compound  symmetry  case  method  remark  result  experiment
FrPdSe2  #63  -  r2SCAN meta-GGA  -  crystal density 4.817 g/cm^3; mean nearest-neighbor separation 2.753 Å; unit cell dimension a 6.541 Å; unit cell dimension b 14.10 Å; length of lattice vector c 7.285 Å; mean distance d_avg of the 2 nearest atoms from the Se site 2.430 Å  -
Ga3BP4  Cm  -  PET-OMAD-S (machine-learned potential)  -  polycrystalline P-wave velocity 6.435 km/s; aggregate shear-wave velocity VS 3.701 km/s; θD from the mean sound velocity 469.6 K  -
CaCdN4Si2  #82  -  r²SCAN+D4  -  conduction-band effective mass 0.34 m_e  -
Sc3InN4  Cmmm  -  HSE03  -  V/N 11.7 Å³/atom  -
AlInNi  #216  -  BLYP  doubtful  N(E) within ~0.4 eV of EF 0.437 states/eV per atom  -
AlCu  #191  -  DFT-LDA  -  V/N 14.4 Å³/atom  AlCu (C2/m): volume 14.03 Å³/atom (diffraction)
Lu2Si2O7  C2/m  -  r²SCAN+D3(BJ)-ATM  -  ΔEf -3.52 eV/atom  -
Ag2Cl6PbSr  #148  uniaxial [1-100] strain of -0.75%  r²SCAN+rVV10  -  V/N 28.3 Å³/atom  -
antifluorite Li2Te  #225  -  rev-vdW-DF2  without LO-TO splitting  highest optical phonon frequency at Γ 313 cm^-1  -
BrClCuLi4P  #44  -  DFT (PBEsol)  -  conduction-band effective mass 0.55 m_e  -
ordered In0.2Ga0.6Al0.2P  #44  -  r2SCAN meta-GGA  -  conduction-band effective mass 0.32 m_e  -
ordered InP0.25As0.25Sb0.5  #25  ε_biax = +0.5% in the (001) plane  r2SCAN meta-GGA  without LO-TO splitting  highest optical phonon frequency at Γ 280 cm^-1  -
CaMn2P2  P-3m1  +1.5% uniaxial strain along [0001], other dimensions held  DFT-LDA  -  N(E) within ~0.2 eV of EF 0.740 states/eV per atom; spin polarization around the Fermi energy 10.71 %; largest local magnetic moment (spin contribution) 2.006 Bohr magnetons  unstrained CaMn2P2 (P-3m1): ordered moment 4.2 μB (single crystal, for Mn, 6 K, single-crystal neutron diffraction)
C6Mn2N6Ru  #162  -  r²SCANh  not the ground state  computed band gap 4.00 eV  -
La4O12Ti3  #148  ε_biax = +2.4% in the (11-20) plane  HISS  -  computed smallest direct gap 5.289 eV  unstrained La4O12Ti3 (R-3): band gap 3.95 eV (powder, diffuse reflectance onset)
AgCu2RbSeTe  #8  -  DFT (PBEsol)  -  polycrystalline P-wave velocity 2.403 km/s; aggregate shear-wave velocity VS 1.367 km/s; θD from the mean sound velocity 146.3 K  -
Fe4Ga3  #139  using the Fe4Al3 cell parameters  MS-PBEl  -  N(E) within ~0.2 eV of EF 0.433 states/eV per atom; spin polarization around the Fermi energy -12.01 %; largest local magnetic moment (spin contribution) 2.532 Bohr magnetons  -
Ca2OTe  P4/nmm  -  PET-OMAD-S (machine-learned potential)  without LO-TO splitting  highest optical phonon frequency at Γ 417 cm^-1  -
B4N2PAs  P3m1  at 6 GPa  TM  -  N(E) within ~0.2 eV of EF 0.091 states/eV per atom  -
GaPSSe3  #1  ε_biax = +0.5% in the (001) plane  HISS  -  computed smallest direct gap 3.379 eV  -
Ag2Br6PbSn  #8  ε_biax = +2% in the (001) plane  DFT (PBEsol)  -  computed smallest direct gap 2.291 eV  -
Se4VY  #141  -  vdW-DF-cx  -  computed smallest direct gap 0.424 eV  -
Ba4As2HBr  R-3m  +3% biaxial strain in the (0001) plane  HSE06 hybrid DFT  -  computed band gap 2.03 eV  -
CoGe2IrLu  #119  ε_biax = -1.5% in the (001) plane  DFT (PBEsol)  -  lowest zone-center optical phonon frequency (negative if imaginary) 96.05 cm^-1  -
Cd2Mg3Te6Zn  #156  -  HSE06 hybrid DFT  -  computed band gap 1.95 eV  -
ordered Si0.5Ge0.5  #51  P = 1 GPa  N12-SX  -  computed band gap 1.04 eV  Si0.5Ge0.5 (alloy, amorphous): optical gap 1.43 eV (film, hydrogenated a-Si,Ge:H, about 50 at.% Ge, magnetron sputtered, Tauc plot)
Ca2CoIn4Ni  #38  -  optB88-vdW  doubtful: it includes the strain energy of another functional's geometry  ΔEf -0.32 eV/atom  -
CaPd7  #225  -  DFT-LDA  -  V/N 14.9 Å³/atom  -
Cu4PtTi  #216  -  r²SCAN+SOC  -  ΔEf -0.30 eV/atom  -
Mo2GeSi3  Pmm2  on the lattice of Ti2GeSi3  HSE06 hybrid DFT  -  N(E) within ~0.2 eV of EF 0.237 states/eV per atom  -
SrO2  Pna21  on the lattice of CaO2  HSE06+BSE  -  Eb (lowest direct exciton) 2.247 eV; lowest bright exciton energy 5.142 eV; n at 589 nm including e–h interaction 1.907  -
CuHf  #129  -  HSE06 hybrid DFT  -  C13 101.5 GPa; C33 186.3 GPa; C44 65.98 GPa; Poisson's ratio νH in the Hill approximation 0.294; polycrystalline P-wave velocity 4.187 km/s; aggregate shear-wave velocity VS 2.263 km/s  -